First-principles data

| Crystal | Symmetry | Case | Functional | Remark | Result | observed |
|---|---|---|---|---|---|---|
| nickel | Im-3m | - | DFT-PBEsol | - | density of states within about 0.2 eV of the Fermi level 1.761 states/eV per atom; mean Fermi velocity 2.513 10⁵ m/s; spin polarisation near the Fermi level -68.58 %; largest spin moment on one atom 0.588 μB | Ni (fcc, Fm-3m): ordered moment = 0.6 μB (for Ni, 0 K, neutron diffraction) |
| InAlO3 | R32 | - | MACE-MPA-0 (machine-learned potential) | without LO-TO splitting | top optical phonon 655 cm⁻¹ | - |
| SnSi4Ge11 | Pm | under biaxial strain of +1% in the (010) plane | GFN1-xTB (tight binding) | - | energy relative to the unstrained cell 1.869 meV/atom; mean in-plane stress, positive in tension 1.251 GPa | - |
| greenockite (cadmium(II) sulfide) | - | - | PET-MAD-S 1.6 (machine-learned potential) | - | volume 25 Å³ per atom | volume = 25.12 Å³/atom (diffraction) |
| Zn4S3Se | P3m1 | -1% uniaxial strain along [0001] | DFT (LDA) | - | volume 19 Å³ per atom | - |
| ScGa3O6 | Cm | under biaxial strain of +1% in the (001) plane | TPSS | - | computed band gap 2.9 eV | - |
| Zn2NCl | P3m1 | under biaxial strain of +2% in the (0001) plane | DFT-HSE06 | - | computed band gap 1.2 eV | unstrained Zn2NCl (Pna21): band gap = 3.21 eV |
| delafossite CuRhO2 | R-3m | under biaxial strain of +1.5% in the (0001) plane | DFT-PBEsol | - | lattice constant a 3.117 Å; lattice constant c 16.75 Å; density 7.018 g/cm³; mean distance to the nearest neighbour 1.878 Å; shortest distance from Rh to its first shell of neighbours 2.043 Å; longest distance from Rh to its first shell of neighbours 2.043 Å | unstrained CuRhO2 (R-3m): a = 3.082, c = 17.094 Å (powder X-ray diffraction at room temperature) |
| CrCo3 | R-3m | - | MEAM (force field) | - | bulk modulus 205 GPa | - |
| NiSnSe | P213 | - | MACE-MPA-0 (machine-learned potential) | without LO-TO splitting | top optical phonon 219 cm⁻¹ | - |
| Hf3Ni2Si3 | Cmcm | under biaxial strain of +2% in the (001) plane | DFT-PBE | - | lattice constant a 3.925 Å; lattice constant b 10.06 Å; lattice constant c 12.76 Å; density 9.710 g/cm³; mean distance to the nearest neighbour 2.483 Å; shortest distance from Si to its first shell of neighbours 2.322 Å | Hf3Ni2Si3 (Cmcm): a = 3.831, b = 9.862, c = 13.003 Å (diffraction, on the paper's own axes); unstrained Hf3Ni2Si3 (orthorhombic, Cmcm): density = 9.97 g/cm³ (X-ray density, X-ray diffraction) |
| HgZn3S2Se2 | P3m1 | - | Stillinger-Weber (force field) | - | bulk modulus 73 GPa | - |